DFT results

| formula | space group | theory | V/N [Å3/atom] | observed |
|---|---|---|---|---|
| Na2Ni3O5 | P-1 | r2SCAN+U+rVV10 | 9.7 | - |
| Gd2HgS4 | I-42d | r2SCAN | 25.4 | - |
| HfTa2Se6 | C2/m | r2SCAN+rVV10 | 23.0 | - |
| Cs2NaVO4 | P2_1/m | r2SCAN | 19.3 | volume 20.14 Å³/atom (diffraction) |
| V3PdCu | P4/nmm | r2SCAN | 13.4 | - |
| Pt5B2 | C2/c | r2SCAN+rVV10 | 13.3 | - |
| BiZr15O32 | P1 | PBE0 | 11.8 | - |
| BaZn2O3 | Immm | r2SCAN | 13.3 | - |